First-principles data

DD-r2SCANH gives mercury selenide (P3221) (uniaxially strained by +1.6% along [1-100]) a calculated energy gap of 2.2 eV. In the lab, unstrained HgSe (F-43m) shows a band gap of 0.0 eV (zero-gap material).
MN15 gives Mg2PbZn2Te5 (I-4m2) (constrained to the Mg2CdZn2Te5 lattice) a calculated energy gap of 2.7 eV.
PBEsol+DMFT gives Fe7Co9 (I4/mmm) a calculated energy gap of 0.0 eV.
r2SCAN meta-GGA predicts that KMn2Cl7 (Cmmm) (remark: not the ground state) has a calculated energy gap of 0.4 eV.
r2SCAN+D3(BJ)-ATM+SOC predicts that Zr4Pt4SnGeSi2 (Pm) (-2.4% uniaxial strain along [001]) has a calculated energy gap of 1.1 eV.
DFT-LDA predicts that Xe (Fmmm) has a calculated energy gap of 5.6 eV. Experiment gives Xe (Fm-3m) a band gap of 9.28 eV (experimental value quoted from Haensel et al.).
HSE06 hybrid DFT predicts that ReSnTeS2Se (Cm) (-3% biaxial strain in the (010) plane) has a calculated energy gap of 0.0 eV.
HSEsol predicts that RuGe (Pnma) has a calculated energy gap of 0.0 eV. In the lab, RuGe (B20 cubic, P213) shows a band gap of 0.15 eV (ceramic, electrical resistivity).
GW (G₀W₀@r2SCAN) gives ordered Ge1.5Si1.5N4 (R3) (uniaxially strained by +1.5% along [0001]) a calculated energy gap of 5.0 eV.
HSE06 hybrid DFT predicts that Hf3CoBi (P21/m) has a calculated energy gap of 0.0 eV.
HSE12s gives ZrPt6Cu (P4/mmm) a calculated energy gap of 0.0 eV.
vdW-DF3-opt2 predicts that α-quartz GeO2 (P3121) (-0.75% uniaxial strain along [1-100]) has a calculated energy gap of 3.5 eV. In the lab, unstrained GeO2 (hexagonal, quartz type, P3121) shows a band gap of 6.6 eV.
BEEF-vdW gives Cs2IrCl4IBr (I4mm) a calculated energy gap of 0.0 eV.
HSE06 hybrid DFT gives CsGeTaS5 (P-1) a calculated energy gap of 1.9 eV. Experiment gives CsGeTaS5 (triclinic) a band gap of 1.99 eV.
HSE06 hybrid DFT predicts that Pb3CdS4 (P4/mmm) (P4mm ordering) has a calculated energy gap of 0.7 eV.
HSE06 hybrid DFT predicts that TaV5Rh2 (P-4m2) (+1% equibiaxial strain in (001)) has a calculated energy gap of 0.0 eV.